DFT results

tetragonal Ga<sub>2</sub>CdO<sub>4</sub> (P-42m) was studied in DFT (LDA), where its computed min. direct gap equals 1.502 eV. In experiments on Ga2CdO4 (Fd-3m), the band gap is 3.5 eV (powder, diffuse reflectance).

rhombohedral AlBAs<sub>2</sub> (R3m) was studied in WC, where its computed min. direct gap equals 0.555 eV.

Within r²SCAN+D3(BJ), monoclinic Bi<sub>2</sub>Ba<sub>2</sub>O<sub>2</sub>S<sub>3</sub> (C2/m) (-2.25% biaxial strain in the (100) plane) is found to have a computed min. direct gap of 2.138 eV.

Cd2Mg5Se7 (R3m) was studied in DFT-HSE06, where its computed min. direct gap equals 2.610 eV.

Within DFT-PBEsol, cubic HfMg<sub>2</sub>O<sub>4</sub> (Fd-3m) (at 4 GPa) is found to have a computed min. direct gap of 4.705 eV.

cubic BiRuNb (F-43m) was studied in OFR2, where its computed min. direct gap equals 1.632 eV.

Within r²SCANh, orthorhombic Y<sub>2</sub>GaScN<sub>4</sub> (Cmmm) is found to have a computed min. direct gap of 1.698 eV.

tetragonal CuSrTeF (P4/nmm) (+1.2% uniaxial strain along [100]) was studied in r²SCANh, where its computed min. direct gap equals 2.421 eV.